optPBE-vdW gives AlCdTi6Zn4 (space group No. 12) (remark: doubtful) a heat of formation of -0.2 eV atom⁻¹.
DFT-r2SCAN gives MoPt4V (space group No. 47) (keeping the NbMoPt4 lattice) a density of states within about 0.2 eV of the Fermi energy of 0.656 states/eV per atom.
DFT-r2SCAN gives NP3Sc4 (space group No. 221) a cell volume per atom of 17 A^3/atom.
DFT-HSE06 predicts that V2CuAl (space group P4/mmm) has a density of states within about 0.2 eV of the Fermi energy of 0.607 states/eV per atom, an average band velocity magnitude at E_F of 4.588 10⁵ m/s, a shear modulus (VRH average) of 48.55 GPa, a Hill Young's modulus E_H of 132.9 GPa, an elastic stiffness constant C11 of 195.9 GPa and an elastic stiffness constant C12 of 192.5 GPa.
DFT-r2SCAN predicts that AgMg2Pd (space group No. 123) has a ρ of 6.483 g/cm3, an avg. NN distance r_NN of 2.767 angstrom, a unit-cell edge length a of 3.207 angstrom, a cell parameter along the c axis of 6.546 angstrom and a mean distance between the palladium site and the 12 closest atoms of 2.893 angstrom.
DFT-HSE06 gives Cu2AlBSe4 (space group I-4) (+3% uniaxial strain along [001], other dimensions held) a calculated E_g (direct) of 2.475 eV, a strain energy E_s of 6.093 meV/atom and a stress along the uniaxial loading direction (positive for tension) of 3.312 GPa.
DFT-r2SCAN predicts that BaF6Ti (space group No. 225) (remark: doubtful) has a conduction-band effective mass of 5.57 m₀.
DFT-r2SCAN predicts that La3Zn2Si (space group Cmmm) (on the lattice of La3Zn2Ga) has an intrinsic resistivity at 300 K of 156 μΩ·cm.
DFT-PBEsol gives BaCa2SiO5 (space group P-42m) a cell volume per atom of 15 A^3/atom.
GFN1-xTB (tight binding) predicts that zinc-blende BP (+4.5% [110]/[001] shear strain) (remark: without LO-TO splitting) has a highest optical phonon frequency at Γ of 805 cm⁻¹. Experiment gives unstrained BP (zinc blende, F-43m) a highest zone-centre phonon of 794 cm⁻¹ (300 K, Raman scattering).
DFT-PBEsol gives Ge2Ir3La (space group No. 191) a heat of formation of -0.7 eV atom⁻¹.
PBEsol+D3(BJ) gives AuRbSe2Te (space group No. 15) (remark: doubtful: the gap is so narrow that the bands may be inverted) a conduction-band effective mass of 0.18 m₀.
r2SCAN+SOC gives InV2 (space group No. 139) (under biaxial strain of -3% in the (001) plane) a cell volume per atom of 15 A^3/atom.
DFT (LDA) gives AgS2Y (space group No. 25) a density of states within about 0.2 eV of the Fermi energy of 0.191 states/eV per atom and an average band velocity magnitude at E_F of 3.159 10⁵ m/s.
r2SCAN0 gives F6IRb (space group No. 166) a calculated E_g (direct) of 6.253 eV.
DFT-r2SCAN gives CsIO2S (space group No. 8) a cell volume per atom of 28 A^3/atom.
SevenNet-l3i5 (machine-learned potential) gives GaPPt5 (space group No. 123) (remark: without LO-TO splitting) a highest optical phonon frequency at Γ of 319 cm⁻¹.
PET-MAD-S 1.6 (machine-learned potential) gives Zn3Cd3SeTe5 (space group P3m1) a shear modulus (VRH average) of 17.72 GPa, a Hill Young's modulus E_H of 46.72 GPa, an elastic stiffness constant C11 of 66.08 GPa, an elastic stiffness constant C12 of 31.03 GPa, an elastic stiffness constant C13 of 26.98 GPa and an elastic stiffness constant C33 of 85.17 GPa.
DFT (LDA) predicts that SiTiV (space group No. 129) (remark: without LO-TO splitting) has a highest optical phonon frequency at Γ of 419 cm⁻¹.
PET-OMat-S (machine-learned potential) predicts that AlGaMn4 (space group No. 65) (under biaxial strain of -1.2% in the (001) plane) has a cell volume per atom of 11 A^3/atom.
DFT-PBEsol predicts that GeS5Sr4 (space group No. 79) (1 GPa) has a calculated E_g (direct) of 2.446 eV.
DFT-r2SCAN predicts that Cr4GaPtS8 (space group No. 216) has a heat of formation of -0.9 eV atom⁻¹.
ωB97X predicts that GaAl2P2As (space group P3m1) (-1% uniaxial strain along [11-20]) has a calculated band-gap energy of 6.5 eV.
SOGGA11 gives In2Si (space group C2/m) a density of states within about 0.2 eV of the Fermi energy of 0.413 states/eV per atom.
PET-OMat-S (machine-learned potential) gives Al2Ca3Se6 (space group No. 146) a cell volume per atom of 30 A^3/atom.
DFT-r2SCAN predicts that Ba10CaLa (space group I4/mmm) (+1% biaxial strain in the (100) plane) has a softest optical mode frequency at q = 0 (negative if unstable) of 28.18 cm⁻¹.
PBEsol+SOC gives ClLaSe (space group No. 216) (remark: doubtful) a hole effective mass (harmonic mean over directions) of 0.867 m₀.
ωB97X gives Al2NP (space group No. 26) a calculated band-gap energy of 6.3 eV.
r2SCAN+D3(BJ) predicts that ZrP2O6F2 (space group P-3m1) (+3% biaxial strain in the (0001) plane, other dimensions held) has a calculated E_g (direct) of 4.438 eV.
DFT-PBEsol gives NaO3Os (space group No. 167) a total magnetic moment per atom of 0.0 Bohr magnetons per atom.
WC predicts that TiPdAs (space group P-62m) (remark: doubtful: it includes the strain energy of another functional's geometry) has a heat of formation of -0.8 eV atom⁻¹.
AM05 gives LuN2OTa (space group No. 26) a heat of formation of -2.1 eV atom⁻¹.